compound	symmetry	method	calculated band gap [eV]	experimental value
CuScS2	P3m1	r2SCAN+rVV10	1.05	band gap 1.8 eV (optical absorption)